{"compound": "W2MoCrC4", "space_group": "Pmm2", "system": "-1% biaxial strain in the (001) plane", "method": "DFT-PBEsol", "calculated energy gap [eV]": 0.0}
{"compound": "Rb2Se3", "space_group": "Cmc2_1, orthorhombic", "system": "[010] axis strained uniaxially by -0.75%", "method": "DFT-PBEsol", "cell volume per atom [Å3/atom]": 32, "expt.": "unstrained Rb2Se3 (Cmc21): volume = 34.02 Å³/atom (diffraction)"}
{"compound": "MoW3S2Se6", "system": "sheet, -1% biaxial strain in its plane", "method": "DFT-PBEsol", "CBM effective mass [m0]": 1.18}
{"compound": "Cd4Te3Se", "space_group": "P-43m, cubic", "system": "+3% (111) biaxial strain", "method": "DFT-r2SCAN", "remark": "without LO-TO splitting", "highest phonon wavenumber at q = 0 (without LO–TO splitting) [cm⁻¹]": 156}
{"compound": "In5As4Sb", "space_group": "R3m, rhombohedral", "method": "MACE-MPA-0+D3(BJ) (machine-learned potential)", "bulk elastic modulus [GPa]": 53}
{"compound": "ZrSnS4", "system": "sheet, uniaxial strain εyy = +2.4%, y in-plane and ⊥ shortest lattice vector", "method": "rev-vdW-DF2", "remark": "without LO-TO splitting", "highest phonon wavenumber at q = 0 (without LO–TO splitting) [cm⁻¹]": 334}
{"compound": "Bi3Cr2MnO9", "space_group": "Cmc2_1, orthorhombic", "method": "DFT-r2SCAN", "net magnetization [Bohr magnetons per atom]": 0.7}
{"compound": "ZrTa2Fe", "space_group": "P4/mmm, tetragonal", "method": "DFT (LDA)", "net magnetization [Bohr magnetons per atom]": 0.1}
{"compound": "cubic PbTiO3", "method": "optB88-vdW", "calculated energy gap [eV]": 1.6}
{"compound": "HfSiO4", "space_group": "Ima2, orthorhombic", "system": "[100] axis strained uniaxially by +1%", "method": "AM05", "remark": "doubtful", "hole effective mass (harmonic mean over directions) [m0]": 2.165}
{"compound": "Cs2Pt3S2Se2", "space_group": "Fmm2, orthorhombic", "system": "+3% strain along [100], no Poisson relaxation", "method": "DFT-PBEsol", "remark": "without LO-TO splitting", "highest phonon wavenumber at q = 0 (without LO–TO splitting) [cm⁻¹]": 346}
{"compound": "Pb3Hg2Se5", "space_group": "C2/m", "method": "DFT-PBEsol", "cell volume per atom [Å3/atom]": 26}
{"compound": "CdZnS2", "space_group": "P3m1, trigonal", "method": "HSEsol", "calculated energy gap [eV]": 2.4}
{"compound": "RuMo2Si6", "space_group": "P-3m1, trigonal", "system": "at 6 GPa", "method": "DFT-PBEsol", "cell volume per atom [Å3/atom]": 15}
{"compound": "CsGeI2Br", "space_group": "Pmmm, orthorhombic", "system": "+1.6% (001) biaxial strain", "method": "SevenNet-0 (machine-learned potential)", "cell volume per atom [Å3/atom]": 42}
{"compound": "HfTiSO", "space_group": "P3m1, trigonal", "system": "using the HfZrSO cell parameters", "method": "SevenNet-0 (machine-learned potential)", "remark": "without LO-TO splitting", "highest phonon wavenumber at q = 0 (without LO–TO splitting) [cm⁻¹]": 384}
{"compound": "MnFeNi2", "space_group": "Pmmm", "method": "revPBE", "calculated energy gap [eV]": 0.0}
{"compound": "HgCd2S2Se", "space_group": "P3m1", "method": "PET-OMat-S (machine-learned potential)", "cell volume per atom [Å3/atom]": 28}
{"compound": "InBiSe2", "space_group": "R-3m", "method": "DFT-r2SCAN", "formation energy from the elements [eV/atom]": -0.4}
{"compound": "Ta2Nb2V3N7", "space_group": "C2/m, monoclinic", "system": "+2.4% (001) biaxial strain", "method": "DFT-PBEsol", "electronic DOS in a window of about ±0.4 eV centered on the Fermi energy [states/eV per atom]": 0.612, "elastic strain energy [meV atom⁻¹]": 12.33, "mean biaxial stress (tension positive) [GPa]": 8.021}
{"compound": "WMo", "space_group": "Cmmm, orthorhombic", "method": "PET-OMat-S (machine-learned potential)", "lowest ω_opt(Γ) (< 0 if imaginary) [cm⁻¹]": 137.2}
{"compound": "LuScSi2O7", "space_group": "C2, monoclinic", "method": "DFT-PBE", "cell volume per atom [Å3/atom]": 12}
{"compound": "Hf2Nb2TiC5", "space_group": "R3m", "method": "SevenNet-l3i5 (machine-learned potential)", "remark": "without LO-TO splitting", "highest phonon wavenumber at q = 0 (without LO–TO splitting) [cm⁻¹]": 656}
{"compound": "MnFe2Pt3", "space_group": "P4/mmm, tetragonal", "method": "PET-OMat-S (machine-learned potential)", "lowest ω_opt(Γ) (< 0 if imaginary) [cm⁻¹]": 61.24}
{"compound": "Pd8PI", "space_group": "P-4", "system": "-2% uniaxial strain along [110]", "method": "DFT-PBEsol", "calculated energy gap [eV]": 0.0}
{"compound": "GeSi3", "space_group": "P3m1, trigonal", "method": "DFT (LDA)", "lattice constant a [Å]": 3.842, "c-axis lattice parameter [Å]": 6.350, "D_calc [g/cc]": 3.208, "avg. NN distance rNN [Å]": 2.355, "shortest Ge–neighbor distance in the first coordination shell [Å]": 2.367, "distance from Ge to its farthest first-shell neighbor [Å]": 2.396}
{"compound": "PtCuAl4", "space_group": "Cmmm, orthorhombic", "method": "LAK", "calculated energy gap [eV]": 0.0}
{"compound": "RbKMg2F6", "space_group": "P4/mmm, tetragonal", "method": "PBE0@PBE", "calculated energy gap [eV]": 10.4}
{"compound": "GaTiO3", "space_group": "Pm-3m, cubic", "method": "DFT-PBE", "formation energy from the elements [eV/atom]": -1.9}
{"compound": "Zr2CN", "space_group": "P4/mmm", "method": "PBEsol+SOC", "electronic DOS in a window of about ±0.2 eV centered on the Fermi energy [states/eV per atom]": 0.253, "⟨vF⟩ [10⁵ m/s]": 8.015}
{"compound": "MnSbS2Br", "space_group": "C2/m, monoclinic", "system": "FM state", "method": "DFT-PBE", "cell volume per atom [Å3/atom]": 24, "expt.": "MnSbS2Br (C2/m): volume = 23.38 Å³/atom (diffraction)"}
{"compound": "TiSi3C3Sn", "space_group": "P3m1, trigonal", "method": "rVV10", "electronic DOS in a window of about ±0.2 eV centered on the Fermi energy [states/eV per atom]": 0.348, "spin polarization ratio near the Fermi energy [%]": 39.76, "maximum local spin moment [μ_B]": 0.206}